At the r2SCAN-L level, VIrAl2 in P4/mmm shows a cell volume per atom of 14.0 Å³/atom.
At the MACE-MPA-0 (machine-learned potential) level, half-Heusler AuScSn in F-43m (at 2 GPa) shows a cell volume per atom of 22.7 Å³/atom. In the lab, AuScSn (F-43m) at ambient pressure shows a volume of 22.04 Å³/atom (diffraction).